DFT results

crystal  symmetry  system  observed  method  remark  result
rutile IrO$_{2}$  -  [100], [001] shear strain component = +1.12%  -  HSE  -  density of states within about 0.2 eV of the Fermi energy 0.374 states/eV per atom; strain energy per atom 0.513 meV atom⁻¹; shear stress component 1.413 GPa
Rh$_{2}$V  I4/mmm  keeping the CrRh$_{2}$ lattice  -  HSE  -  stiffness matrix element C13 243.9 GPa; stiffness matrix element C33 487.4 GPa; stiffness matrix element C44 151.8 GPa; ν (Hill average) 0.344; aggregate compressional wave velocity V$_{P}$ 6.558 km s⁻¹; transverse sound velocity v$_{t}$ of the polycrystalline aggregate 3.201 km s⁻¹
AlGa$_{4}$NP$_{4}$  P1  -1.6% (001) biaxial strain  -  HSE  -  mean atomic volume 17.7 A^3/atom
HfNiAl  P-62m  -1.2% uniaxial strain along [1-100]  -  GGA-PBEsol  -  density of states within about 0.2 eV of the Fermi energy 0.461 states/eV per atom; uniaxial tensile stress (negative in compression) -1.000 GPa
AgTa$_{2}$  Fmmm  keeping the Ta$_{2}$Zn lattice  -  r²SCAN  -  transverse sound velocity v$_{t}$ of the polycrystalline aggregate 2.098 km s⁻¹; Debye temperature from elastic constants 274.2 K
AgIn$_{2}$NaSe$_{4}$  I$\bar{4}$2m  -  -  PET-OMat-S (machine-learned potential)  -  incompressibility 36 GPa
AgAlY  Pnma  -  -  GGA-PBEsol  -  density of states within about 0.4 eV of the Fermi energy 0.645 states/eV per atom; VRH shear modulus G 43.57 GPa; E$_{Hill}$ 111.6 GPa; energy relative to the Imm2 phase 10.10 meV atom⁻¹; ν (Hill average) 0.281; aggregate compressional wave velocity V$_{P}$ 4.900 km s⁻¹
Al$_{2}$CoPt  R3  -  -  BEEF-vdW  doubtful: it includes the strain energy of another functional's geometry  energy relative to the P21 ordering -1.884 meV atom⁻¹
corundum-type In2O3  R-3c  -4.5% uniaxial strain along [1-100], other dimensions held  unstrained In2O3 (Ia-3): electron mass = 0.3 m_e (density-of-states)  r²SCAN  -  electron band mass 0.21 m0
Pt7Ni  Fm-3m  -1% uniaxial strain along [111]  -  mBEEF  -  density of states within about 0.2 eV of the Fermi energy 1.488 states/eV per atom; spin polarization near E$_{F}$ -27.83 %; largest local magnetic moment (spin contribution) 1.156 Bohr magnetons
Cd$_{7}$PbS$_{7}$Se  R3m  -  -  HSE  -  calculated band gap 1.79 eV
AuLaSiZn$_{2}$  Imm2  -2.4% strain applied along the [100] axis  -  r²SCAN  -  mean atomic volume 19.2 A^3/atom
RhTa  P4/nmm  -  -  DFT-LDA  -  density of states within about 0.2 eV of the Fermi energy 0.899 states/eV per atom; average band velocity magnitude at E$_{F}$ 3.765 10⁵ m/s
I$_{2}$Sr$_{2}$Te  P$\bar{3}$m1  -  -  rev-vdW-DF2  -  formation energy -1.93 eV per atom
F$_{2}$O$_{6}$P$_{2}$Si  P$\bar{3}$  -  -  HSE06+D3  -  unit-cell parameter a 4.750 Å; lattice parameter c 6.547 Å; mass per unit volume 2.908 g cm⁻³; average nearest-neighbor distance ⟨d$_{NN}$⟩ 1.531 Å; min. Si–1NN distance 1.758 Å; maximum distance from Si to its first-shell neighbors 1.758 Å
Pd$_{5}$SbTl  P4/mmm  -  -  r²SCAN  -  mean atomic volume 17.7 A^3/atom
C$_{6}$Si$_{4}$TaW  P3m1  -  -  vdW-DF2  -  density of states within about 0.4 eV of the Fermi energy 0.308 states/eV per atom
C6H2F4O2  P21/c  +2% biaxial strain in the (010) plane  -  HSE06+D3(BJ)  -  lowest optical phonon frequency at Γ (imaginary shown as negative) 33.84 cm^-1
Zn2AlO4  I4/mmm  -  -  vdW-DF  -  density of states within about 0.2 eV of the Fermi energy 0.715 states/eV per atom
Ge$_{2}$PbSSe$_{2}$  Imm2  pressure: 4 GPa  -  r²SCAN  -  50th-percentile optical transition energy 2.385 eV
Br$_{5}$ClRb$_{2}$Zr  I4mm  -  -  HSE  -  calculated band gap 3.95 eV
MgCd2HgSTe3  Pm  -  -  PET-OMat-S (machine-learned potential)  -  mean atomic volume 33.3 A^3/atom
CuAg7  Fm-3m  -1% biaxial strain in the (100) plane  -  GFN1-xTB (tight binding)  -  mean atomic volume 18.2 A^3/atom
C$_{6}$H$_{4}$Br$_{2}$O$_{2}$S  Pc  -  -  HSE06+D3  -  mean distance d$_{avg}$ of the 2 nearest atoms from the S site 1.712 Å
Pb$_{2}$S$_{3}$  P2$_{1}$/c  pressure: 1 GPa  -  GGA-PBEsol  -  density of states within about 0.4 eV of the Fermi energy 0.296 states/eV per atom
Ga$_{4}$In$_{3}$P$_{3}$Sb$_{4}$  R3m  +0.75% strain applied along the [0001] axis  -  BEEF-vdW  -  mean atomic volume 29.2 A^3/atom
Mn$_{2}$NbTe$_{6}$  C2/m  +0.8% (010) biaxial strain  -  r2SCAN+rVV10  -  total magnetic moment per atom 0.54 μB per atom
Al3PtCu4  P2/m  -  -  MACE-MPA-0 (machine-learned potential)  doubtful: it relaxed to a cell whose proportions differ from the given one's by over 8%  incompressibility 135 GPa
CoFeMnNi  Pmmm  pressure: 3 GPa  -  GGA-PBEsol  -  unit-cell parameter a 3.474 Å; unit cell dimension b 3.468 Å; lattice parameter c 3.454 Å; mass per unit volume 9.112 g cm⁻³; average nearest-neighbor distance ⟨d$_{NN}$⟩ 2.448 Å; mean distance d$_{avg}$ of the 12 nearest atoms from the Co site 2.451 Å
Sr5Se4Te  I4/m  -  -  r2SCAN+rVV10  -  mean atomic volume 31.9 A^3/atom
Br$_{8}$C$_{10}$N$_{2}$  P2$_{1}$/c  pressure: 3 GPa  -  rVV10  -  electron band mass 1.48 m0
ClLiO$_{2}$  Cmcm  -  ClLiO2 (P42/ncm): volume = 14.35 Å³/atom (293 K, diffraction)  DFT-LDA  doubtful: it relaxed to a cell whose proportions differ from the given one's by over 8%  mean atomic volume 12.0 A^3/atom